First-principles data

According to GGA-PBEsol, the (110) surface plane of PtCu2Al (F-43m, #216) (8.4-Å-thick slab) (remark: doubtful) has a N(E) within ~0.2 eV of EF of 0.294 states/eV per atom.
According to GGA-PBEsol, the (100) surface plane of Sc2Cu2In (P4/mbm, #127) (14.3-Å-thick slab) has a N(E) within ~0.2 eV of EF of 0.878 states/eV per atom.
According to vdW-DF2, the (100) surface of BaCuBiAs (P4/nmm) (8.7 Å film) has a N(E) within ~0.2 eV of EF of 0.419 states/eV per atom.
According to GGA-PBEsol, a (010) film of La5RuSn2 (about 12 Å thick (on the ordered crystal's own axes)) has a N(E) within ~0.2 eV of EF of 0.981 states/eV per atom.
At the optB88-vdW level, HfZrCu3 (Cmcm, #63) shows a N(E) within ~0.2 eV of EF of 0.693 states/eV per atom.
In the lab, TmMn2Ge2 (I4/mmm) shows an ordered moment of 6.63 μB (polycrystal, for Tm, 2 K, neutron powder diffraction). At the MS-PBEl level, TmMn2Ge2 (I4/mmm, #139) shows a N(E) within ~0.2 eV of EF of 1.071 states/eV per atom, a spin polarization ratio near the Fermi energy of -72.04 % and a largest on-site spin moment of 2.500 μ_B.
At the r2SCAN+SOC level, the (010) surface plane of Pt3Cu2In (Cmmm, #65) (18.1-Å-thick slab) shows a N(E) within ~0.2 eV of EF of 0.383 states/eV per atom.
According to HISS, ordered CrTa0.5Nb0.5C2 (R-3m, #166) has a N(E) within ~0.2 eV of EF of 0.122 states/eV per atom, a spin polarization ratio near the Fermi energy of 11.70 % and a largest on-site spin moment of 2.596 μ_B.
At the HSE level, the (100) surface plane of CaMnNiP2 (I-4m2, #119) (7.5-Å-thick slab) shows a N(E) within ~0.2 eV of EF of 0.188 states/eV per atom, a spin polarization ratio near the Fermi energy of -12.15 % and a largest on-site spin moment of 3.785 μ_B.
At the DFT-LDA level, the (101) surface plane of AgAl3 (P4/nmm, #129) (11.3-Å-thick slab) (remark: doubtful) shows a N(E) within ~0.2 eV of EF of 0.386 states/eV per atom.
According to r²SCAN, the (001) surface of Ir2Si (Pnma) (7.6 Å film) has a N(E) within ~0.2 eV of EF of 0.584 states/eV per atom.
At the DFT-LDA level, Ti3In (Pm-3m) shows a N(E) within ~0.2 eV of EF of 1.095 states/eV per atom.
At the r2SCAN+rVV10 level, a 2D sheet of Ti2MnTe6 (C2/m, #12) (2L) shows a N(E) within ~0.2 eV of EF of 0.363 states/eV per atom, a spin polarization ratio near the Fermi energy of 53.96 % and a largest on-site spin moment of 3.621 μ_B.
At the r2SCAN+rVV10 level, the (100) surface plane of LaNi9In2 (P4/mbm, #127) (8.2-Å-thick slab) shows a N(E) within ~0.2 eV of EF of 0.855 states/eV per atom, a spin polarization ratio near the Fermi energy of -50.72 % and a largest on-site spin moment of 0.630 μ_B.
At the SOGGA level, the (10-10) surface of kotulskite (PdTe) (P63/mmc) (10.8 Å film) shows a N(E) within ~0.2 eV of EF of 0.462 states/eV per atom.
According to vdW-DF2, CeOBiS2 (P4/nmm) has a N(E) within ~0.2 eV of EF of 1.661 states/eV per atom, a spin polarization ratio near the Fermi energy of 83.87 % and a largest on-site spin moment of 0.694 μ_B.
At the optPBE-vdW level, the (100) surface plane of ZrCuGeAs (P4/nmm, #129) (9.2-Å-thick slab) shows a N(E) within ~0.2 eV of EF of 0.420 states/eV per atom.
At the optB88-vdW level, the (11-20) surface plane of HgAsP (R3m, #160) (3.5-Å-thick slab) shows a N(E) within ~0.2 eV of EF of 0.408 states/eV per atom.
At the r2SCAN+SOC level, the (010) surface plane of Ba4Ag2N (P21/m, #11) (11.5-Å-thick slab) (remark: doubtful: the cells may differ in a second way, such as a distortion that only some of them made, so their differences needn't come from the stated change) shows a N(E) within ~0.2 eV of EF of 0.840 states/eV per atom.
At the HSE12s level, a (010) film of Ce2Ru2Al (about 10 Å thick, with Lu for the outermost Ce) (remark: doubtful: the cells may differ in a second way, such as a distortion that only some of them made, so their differences needn't come from the stated change) shows a N(E) within ~0.2 eV of EF of 0.544 states/eV per atom.
According to PBEsol+D3(BJ), a slab model of the (110) surface of CaCuBi (with a thickness of about 9 Å) has a N(E) within ~0.2 eV of EF of 0.142 states/eV per atom.
According to TM, the (010) surface of Sc2ZrCoCu2Al3 (Amm2) (5.7 Å film) has a N(E) within ~0.2 eV of EF of 0.902 states/eV per atom.
According to r²SCAN, the (100) surface plane of IrPdGe (P4/nmm, #129) (3.8-Å-thick slab) has a N(E) within ~0.2 eV of EF of 0.915 states/eV per atom.
At the GGA-PBEsol level, Ti2CrRh (P4/mmm, #123) shows a N(E) within ~0.2 eV of EF of 0.784 states/eV per atom and an average vF of 3.170 10⁵ m/s.
At the GGA-PBEsol level, a slab model of the (110) surface of YbIr (t ≈ 12 Å, outermost Ir atoms replaced with Co) (remark: doubtful) shows a N(E) within ~0.2 eV of EF of 0.956 states/eV per atom and a spin polarization ratio near the Fermi energy of -52.40 %.
At the HSE level, a slab model of the (001) surface of TaRh2 (t ≈ 12 Å, outermost Rh atoms replaced with Ni) shows a N(E) within ~0.2 eV of EF of 0.400 states/eV per atom.
According to BEEF-vdW, the (100) surface plane of MgIn2Ga2 (P4/mbm, #127) (10.8-Å-thick slab) has a N(E) within ~0.2 eV of EF of 0.436 states/eV per atom.
At the r²SCAN level, the (10-10) surface plane of Sc3Ru3Ge2Si (P-62m, #189) (17.9-Å-thick slab) shows a N(E) within ~0.2 eV of EF of 0.370 states/eV per atom.
According to r²SCAN, the (11-20) surface plane of MgYAu4Zn2 (R-3m, #166) (11.2-Å-thick slab) (remark: doubtful) has a N(E) within ~0.2 eV of EF of 0.461 states/eV per atom.
According to r²SCAN, a slab model of the (001) surface of NdTe (t ≈ 10 Å, outermost Nd atoms replaced with La) has a N(E) within ~0.2 eV of EF of 0.998 states/eV per atom, a spin polarization ratio near the Fermi energy of 61.66 % and a largest on-site spin moment of 3.143 μ_B.
According to HISS, the (110) surface plane of Ta5Mn4Fe (P4/mmm, #123) (4.3-Å-thick slab) has a N(E) within ~0.2 eV of EF of 0.423 states/eV per atom and a largest on-site spin moment of 3.488 μ_B.
At the GGA-PBEsol level, the (100) surface plane of Pd5In2Ge (Pbam, #55) (11.2-Å-thick slab) shows a N(E) within ~0.2 eV of EF of 0.367 states/eV per atom.